When SrCoRuO5 (space group C2/c) is calculated with hybrid DFT (HSE06), the volume is 12.8 Å³ per atom. When Li2HgSnTe4 (space group I-42m) is calculated with HSE06+D3, the volume is 30.4 Å³ per atom. When Sr16Cu7MoO28 (space group P1) is calculated with r²SCAN+U, the volume is 14.3 Å³ per atom. When SrSc4Pt5 (space group P4/mmm) is calculated with DFT (r2SCAN), the volume is 18.9 Å³ per atom. We ran DFT (r2SCAN) on TbFe2GeN (space group Cmcm) and found that its volume is 14.2 Å³ per atom. We ran hybrid DFT (HSE06) on HgGaSbTe (space group Pmn2_1) and found that its volume is 31.9 Å³ per atom. When La4CoBi2 (space group I4/mmm) is calculated with r²SCAN+rVV10, the volume is 31.7 Å³ per atom. We ran HSE06+D3 on SnSe (space group Pnma) and found that its volume is 25.2 Å³ per atom. In experiments on SnSe (Fm-3m), the volume is 27.27 Å³/atom (diffraction). We ran r²SCAN+rVV10 on YbAgSn (space group P-6m2) and found that its volume is 23.3 Å³ per atom. In the lab, it shows a volume of 24.03 Å³/atom (diffraction). When Hf5NiSn3 (space group P6_3/mcm) is calculated with DFT-LDA, the volume is 19.3 Å³ per atom. When Ba3RuO6 (space group P2_1/c) is calculated with r²SCAN+rVV10, the volume is 16.4 Å³ per atom. When Hf2Zr2Al3 (space group P6/mmm) is calculated with DFT (r2SCAN), the volume is 19.3 Å³ per atom. When ThPdAl (space group P-62m) is calculated with DFT (r2SCAN), the volume is 21.4 Å³ per atom. When inverse spinel FeGa2O4 (space group Imma) is calculated with r²SCAN+U+rVV10, the volume is 10.3 Å³ per atom. When La2Pt4ZnSi3 (space group P-4m2) is calculated with DFT (r2SCAN), the volume is 18.5 Å³ per atom. We ran HSEsol on Cu7HgIn8Te16 (space group I-4) and found that its volume is 30.3 Å³ per atom.